At the HSE03 level, Ni8Sn in I4/mmm (-3% biaxial strain in the (001) plane) shows a net magnetization of 0.60 μB per atom. According to rSCAN, ScTe in P-6m2 has a cell volume per atom of 25.5 Å3/atom. When ScTe (P63/mmc) is measured, the volume is 24.71 Å³/atom (293 K, diffraction). At the HSE06 level, InAl2PAs2 in P3m1 shows a calculated E_g^dir of 1.771 eV. At the HSE06 level, GeSi4 in I-4m2 (at 1.5 GPa) shows a calculated electronic band gap of 1.03 eV. In the lab, Si0.8Ge0.2 (alloy, amorphous) shows an optical gap of 1.62 eV (film, hydrogenated (a-Si1-xGex:H), glow discharge). At the r2SCAN level, Mg2Zn3S2Se3 in R3m shows an ε_s of 8.2. At the r²SCANh level, AcScTeO6 in P312 (under uniaxial strain of -1% in the [0001] direction) shows a calculated electronic band gap of 4.63 eV. At the BEEF-vdW level, Mo6RhAg in Pm-3 shows a cell volume per atom of 15.9 Å3/atom. At the PBEsol level, Heusler LuCu2In in Fm-3m shows a N(E) within ~0.2 eV of E_F of 0.335 states/eV per atom, an average v_F of 7.146 10⁵ m/s, a ħω_p (directional average) of 5.310 eV and a ρ_0λ averaged over transport directions of 13.09 10⁻¹⁶ Ω m². According to SCAN, Zn3SnSeTe3 in P4/mmm (remark: doubtful: it includes the strain energy of another functional's geometry) has a ΔE_f of -0.18 eV per atom. At the HSE06 level, Zn3Ag in Cmmm (at the lattice parameters of Cd3Ag) shows a lowest optical-branch frequency at the BZ center (negative for an imaginary mode) of 29.08 cm^-1. At the LDA level, HgO in P63mc (remark: doubtful) shows a cell volume per atom of 16.2 Å3/atom. In the lab, HgO (Imm2) shows a volume of 16.13 Å³/atom (diffraction). At the HSE06 level, Ti2V2CN3 in Cmmm (remark: without LO-TO splitting) shows a highest optical phonon frequency at Γ of 769 cm^-1. At the HSE06 level, TaGe in Cmcm (on the lattice of HfGe) shows a calculated electronic band gap of 0.00 eV. At the r2SCAN level, RbTlPb2Cl6 in R3 (at the lattice parameters of KTlPb2Cl6) shows a lowest optical-branch frequency at the BZ center (negative for an imaginary mode) of 37.52 cm^-1. According to SevenNet-l3i5+D3(BJ) (machine-learned potential), RbLiZn3O4 in Cm has a ΔE_f of -1.54 eV per atom. At the r2SCAN level, BaCuP in P-6m2 (remark: without LO-TO splitting) shows a highest optical phonon frequency at Γ of 234 cm^-1. According to r²SCAN+D3(BJ), In3Ga2P2Sb3 in C2 (-1.6% (010) biaxial strain) has a cell volume per atom of 27.7 Å3/atom. At the PBEsol level, AgSc2AsSe2 in I-4m2 shows a cell volume per atom of 26.8 Å3/atom. At the HSE06 level, AgMgCuS2 in Pccm (pressure: 1.5 GPa) shows a cell volume per atom of 19.8 Å3/atom. At the PBEsol level, Ta4Au in Fmmm shows a lowest optical-branch frequency at the BZ center (negative for an imaginary mode) of 30.06 cm^-1. According to r2SCAN, ordered Ge0.5Si0.5C in R3m has a Hill-averaged shear modulus G_H of 180.5 GPa, a Hill Young's modulus E_H of 419.9 GPa, a C11 of 481.2 GPa, a C12 of 89.49 GPa and a C13 of 53.49 GPa. According to r2SCAN, Ca2FeAgO6 in R-3 has a cell volume per atom of 11.4 Å3/atom. According to HSE06, MgZnSi2SbP3 in P1 has a mean bond length at the Sb site for 4-fold coordination of 2.607 Å. At the r2SCAN level, BaSrAg2P2 in P-3m1 (-1.2% (0001) biaxial strain) shows a length of lattice vector a of 4.401 Å, a lattice constant c of 8.697 Å, a ρ of 5.720 g/cc, an avg. NN distance r_NN of 2.806 Å, a d_min(Ba–first shell) of 3.406 Å and a first-shell Ba bond distance (max.) of 3.428 Å. At the rMS-RPBEl level, MoRh2Zn in P4/mmm shows a ΔE_f of -0.32 eV per atom. At the LDA level, PtPdSe4 in P21/c shows a calculated electronic band gap of 0.25 eV. According to r2SCAN, ecandrewsite (ZnTiO3) (+2.4% biaxial strain parallel to (0001), zero out-of-plane strain) (remark: without LO-TO splitting) has a highest optical phonon frequency at Γ of 665 cm^-1. According to r2SCAN, BaCaSnF8 in Cm has an ε_∞ (isotropic average) of 2.163 and a mean long-wavelength refractive index of 1.471. At the rev-vdW-DF2 level, LiRb2N in P-4m2 shows a cell volume per atom of 27.9 Å3/atom. According to GFN1-xTB (tight binding), SnGeSi in C2/m (-0.8% (100) biaxial strain) has a cell volume per atom of 25.4 Å3/atom. According to PET-OMAD-S (machine-learned potential), Cd2Hg2ZnS5 in R3m (-0.75% biaxial strain in the (0001) plane) has an elastic strain energy of 0.788 meV atom⁻¹ and an avg. in-plane stress (+ = tension) of -0.719 GPa. At the GFN1-xTB (tight binding) level, hcp Ag (-2% (11-20) biaxial strain) shows an elastic strain energy of 5.595 meV atom⁻¹ and an avg. in-plane stress (+ = tension) of -1.960 GPa.